Experimentally, As2Co (P21/c) has a band gap of 0.35 eV (thermal gap, approximate). HSE06 gives monoclinic As₂Co a theoretical least direct gap of 0.40 eV. r²SCAN predicts that HfMoN₂ in No. 62 has a volume of 10.8 Å³/atom. r²SCAN+rVV10 predicts that the (10-10) surface of Na7Cd2 in P-3m1 has a surface energy of 0.33 J/m2. r²SCAN predicts that orthorhombic perovskite CaS₃Zr has a net moment of 0.00 μB/atom. an optimally tuned hybrid (PBE-based) gives B₂Cu₂SSe₃ in No. 5 a tuned share of exact exchange at short range of 25.5 % and a spread of the Wannier function that it's tuned on of 4.04 Å². HSE06 predicts that orthorhombic SiSr₂ has a theoretical band gap of 0.82 eV. r²SCAN gives Al₂CrTi₃ in No. 164 a shear modulus of 72 GPa and a Young's modulus of 184 GPa. r²SCAN predicts that Ni₃Sn₄ in No. 12 has a ratio of the second-greatest to the greatest of the three principal plasma energies of 0.88, a share of sunlight that a flat surface absorbs of 40 %, a transmittance of daylight through a film 10 nm thick of 22 %, a plasmonic quality −ε1/ε2 at 633 nm of 0.06, a reflectance at 633 nm of 57 % and a contrast of the reflectance between polarisations at 633 nm of 5 points. r²SCAN gives BiGa₂Sc₅ in No. 140 a shear modulus of 43 GPa and a Young's modulus of 109 GPa. PBEsol, with HSE06's band energies predicts that Al₅CuS₈ in No. 216 (remark: not converged) has a momentum relaxation time of holes of 10 fs, a hole mobility from full matrix elements, along the best axis of 12 cm²/(V s) and a weighted hole mobility, the mobility times the density-of-states mass to the power 3/2 of 210 cm²/(V s). Measurements on N4Si3 (P31c) find an optical gap of 5.6 eV (powder, diffuse reflectance edge). r²SCAN+rVV10 gives α-N₄Si₃ in No. 159 a theoretical band gap of 5.30 eV. r²SCAN, from the Fermi surface gives Nb3Co in Pm-3n a mean plasma frequency of 2.96 eV. r²SCAN predicts that WRh6Sn in P4/mmm has an energy of formation of -0.33 eV/atom. Boltzmann equation in r²SCAN predicts that CuI₅Y₄ in No. 12 (remark: without scattering by electrons; metallic, and in good metals electrons carry most of the heat; the lattice part leaves out scattering by electrons, so may be too high) has a ratio of the best direction's lattice thermal conductivity to the worst's at 300 K by the Boltzmann equation in r2SCAN of 3.45, a lattice thermal conductivity in its worst direction at 300 K by the Boltzmann equation in r2SCAN of 0.57 W/(m K) and a mean lattice thermal conductivity in r2SCAN at 300 K of 1.11 W/(m K). G₀W₀@r²SCAN predicts that Au₂Ir₃ in No. 166 (start: r²SCAN) has a lifetime of electrons at 2 eV by G0W0 of 4.0 fs, an inelastic mean free path of electrons at 2 eV by G0W0 of 4.3 nm, a lifetime of holes at 2 eV by G0W0 of 3.7 fs, an inelastic mean free path of holes at 2 eV by G0W0 of 1.7 nm and an inelastic mean free path of electrons at 5 eV by G0W0 of 2.41 nm. r²SCAN gives BaNb₅O₈ (100) in No. 83 a work function of 2.21 eV. HSE06 predicts that Ag2ZnSiSe2S2 in C2 has a theoretical band gap of 1.84 eV. HSE06 gives ordered Ga₀.₅Al₀.₅Sb in No. 160 a theoretical band gap of 1.05 eV. r²SCAN+rVV10 predicts that La3AlO in Pm-3m has a shear modulus of 42 GPa and a Young's modulus of 106 GPa. r²SCAN gives Fe₁₃Si₂ in No. 2 a density of 7.51 g/cm³, an energy above competing phases of 11 meV/atom, a cohesive energy of 4.79 eV/atom and a states at Fermi level of 0.52 per eV per atom. r²SCAN+rVV10 gives chalcopyrite CdSiAs2 in I-42d a lattice thermal conductivity along a at 300 K by the Boltzmann equation in r2SCAN of 7.70 W/(m K), a lattice thermal conductivity along b at 300 K by the Boltzmann equation in r2SCAN of 7.70 W/(m K), a lattice thermal conductivity along c at 300 K by the Boltzmann equation in r2SCAN of 6.83 W/(m K), a free path beyond which half of the heat is carried at 300 K by the Boltzmann equation in r2SCAN of 197.6 nm, a mean lattice thermal conductivity with one isotope of each element at 300 K by the Boltzmann equation in r2SCAN of 7.52 W/(m K) and a share of the heat-carrying phonons' scattering that is by four-phonon collisions at 300 K by the Boltzmann equation in r2SCAN of 15.7 %. r²SCAN predicts that MoGeSi in P4/nmm has a density of 7.26 g/cm³, an energy above competing phases of -6 meV/atom, a cohesive energy of 5.04 eV/atom and a states at Fermi level of 0.12 per eV per atom. In the lab, AlLaO3 (R-3c) shows an electronic permittivity of 4.51 (perovskite, single crystal, FTIR reflectivity with factorized TO-LO fit). r²SCAN predicts that rhombohedral perovskite AlLaO₃ has an electronic permittivity by r2SCAN of 4.40. r²SCAN+rVV10 gives BiNaTe₂ in No. 166 an energy of formation of -0.64 eV/atom.